Simulation summary

- 2H-WSe$_2$, -1% strain applied along the [0001] axis: r2SCAN+D3(BJ) lowest optical phonon at the zone centre (negative if imaginary) 24.45 cm⁻¹, mean lattice thermal conductivity at 300 K 39.46 W/(m K), lattice thermal conductivity across the c axis at 300 K 57.46 W/(m K), lattice thermal conductivity along the c axis at 300 K 3.469 W/(m K), mean lattice thermal conductivity at 300 K with a single isotope of each element 42.63 W/(m K) [experiment: unstrained WSe2 (P63/mmc): thermal conductivity = 40 W/(m K) (in the basal plane, 295 K, time-domain thermoreflectance), thermal conductivity = 2 W/(m K) (along c, bulk)]
- In$_2$CdF$_4$ (#139), (001) biaxial strain, ε$_∥$ = +3.6%, ε$_⊥$ = 0: rVV10 lowest optical phonon at the zone centre (negative if imaginary) 40.88 cm⁻¹
- gamma′-Ni$_3$Al (#221), +2% strain along [001], no Poisson relaxation: PET-OMat-S (machine-learned potential) lowest optical phonon at the zone centre (negative if imaginary) 196.7 cm⁻¹
- SnPtS$_2$Se$_2$ (#12), -1.6% strain applied along the [001] axis: HSE06+D3(BJ) lowest optical phonon at the zone centre (negative if imaginary) 86.92 cm⁻¹